DFT results

We ran r2SCAN+D3(BJ) on orthorhombic AlBN$_{2}$ in Pmm2 (at 3 GPa) and found that its V/N is 10.8 Å^3/atom.
We ran PET-OMat-S (machine-learned potential) on tetragonal TaVS$_{5}$ in I4mm (at 1 GPa) and found that its V/N is 31.5 Å^3/atom.
When orthorhombic NbMo$_{3}$O$_{8}$ in C222 is calculated with SevenNet-l3i5 (machine-learned potential), the V/N is 14.0 Å^3/atom.
We ran PBE on La2PbHfO6 in R-3 (at 4 GPa) and found that its V/N is 15.9 Å^3/atom.
When half-Heusler MnPtSb is calculated with r2SCAN, the V/N is 20.0 Å^3/atom. In experiments on MnPtSb (F-43m), the volume is 19.81 Å³/atom (diffraction).
We ran LDA on orthorhombic perovskite BaTiO$_{3}$ (+2% biaxial strain in the (001) plane) and found that its V/N is 12.8 Å^3/atom. As measured, unstrained BaTiO3 (Amm2) has a volume of 12.85 Å³/atom (diffraction).
When monoclinic Ga$_{2}$PAs in Pm is calculated with PBE, the V/N is 22.6 Å^3/atom.
When hexagonal LaGa$_{2}$ in P6/mmm (-0.5% biaxial strain in the (0001) plane) is calculated with revPBE+D3(BJ), the V/N is 23.0 Å^3/atom. Experimentally, unstrained LaGa2 (P6/mmm) has a volume of 23.72 Å³/atom (293 K, diffraction).
When monoclinic HfSeTe in P2/m (-1.2% uniaxial strain along [100]) is calculated with MACE-MPA-0+D3(BJ) (machine-learned potential), the V/N is 26.7 Å^3/atom.
When hexagonal In$_{2}$SbI in P6$_{3}$mc (+2% biaxial strain in the (0001) plane) is calculated with PBE+D3(BJ), the V/N is 41.1 Å^3/atom.
When rhombohedral Cd in R$\bar{3}$m is calculated with SevenNet-l3i5 (machine-learned potential), the V/N is 22.7 Å^3/atom. Experiment gives Cd (P63/mmc) a volume of 21.59 Å³/atom (diffraction).
When rhombohedral ScInGaAlO$_{6}$ in R3 (-3% biaxial strain in the (0001) plane) is calculated with PBEsol, the V/N is 10.2 Å^3/atom.
We ran PBEsol+D3 on rhombohedral In$_{5}$P$_{3}$As$_{2}$ in R3m and found that its V/N is 26.5 Å^3/atom.
When orthorhombic Ti$_{2}$HfMoSi$_{4}$ in Pmm2 is calculated with PET-OMat-S (machine-learned potential), the V/N is 15.6 Å^3/atom.
We ran PBE on tetragonal GeBiSbSe$_{4}$ in I$\bar{4}$m2 and found that its V/N is 27.7 Å^3/atom.
We ran r2SCAN on MAX-phase Ti$_{2}$CGe (+3% uniaxial strain along [0001]) and found that its V/N is 13.5 Å^3/atom.
We ran PET-OMat-S (machine-learned potential) on Heusler MgNi$_{2}$In and found that its V/N is 14.7 Å^3/atom.
We ran PET-OMat-S (machine-learned potential) on orthorhombic NiAs in Cmc2$_{1}$ (remark: doubtful) and found that its V/N is 14.4 Å^3/atom. In the lab, it shows a volume of 14.27 Å³/atom (diffraction).
When Zr2CH in R-3m is calculated with PBEsol, the V/N is 12.4 Å^3/atom.
We ran PET-OMAD-S (machine-learned potential) on tetragonal Cs$_{2}$PdBr$_{4}$ in P4/mmm and found that its V/N is 40.6 Å^3/atom.
When TiCoNi2Ge4 in Pm is calculated with PBEsol, the V/N is 13.8 Å^3/atom.
We ran PET-OMat-S (machine-learned potential) on orthorhombic TiV$_{2}$WN$_{4}$ in Pmm2 and found that its V/N is 9.3 Å^3/atom.
When orthorhombic InCuOTe in Pmm2 is calculated with PBE, the V/N is 21.9 Å^3/atom.
We ran PBEsol on rhombohedral Si$_{3}$C in R3m (at 5 GPa) and found that its V/N is 13.6 Å^3/atom.